Calculated properties

- V<sub>8</sub>MnAl in P4/m: DFT-r2SCAN volume per atom 13.7 Å3/atom
- 2H-TaSe<sub>2</sub> in P6<sub>3</sub>/mmc: vdW-DF-cx volume per atom 21.8 Å3/atom [lab value: volume = 21.58 Å³/atom (diffraction)]
- SmGaN in P4/nmm: DFT-r2SCAN shear modulus G 62 GPa, Young's modulus 160 GPa
- CrSb2O6(SO4)2 in R-3: DFT-r2SCAN compression modulus 30 GPa
- W3CoB3 in Cmcm: DFT-r2SCAN magnetization M 0.00 μ_B/atom
- Mg<sub>8</sub>Rh<sub>3</sub>IrCu<sub>12</sub> in R-3m: DFT-r2SCAN crystal density 6.98 g/cm^3, decomposition energy ΔE<sub>d</sub> (compound minus competing phases) 11 meV/atom, cohesion energy 3.71 eV per atom, DOS(E<sub>F</sub>) 0.41 per eV per atom
- TiPd<sub>4</sub>Zn<sub>3</sub> in P2<sub>1</sub>/m: DFT-r2SCAN magnetization M 0.00 μ_B/atom
- CuReO4 in Cmcm: DFT-r2SCAN dE_g/dT near 300 K (fixed lattice, r2SCAN phonons) -0.203 meV/K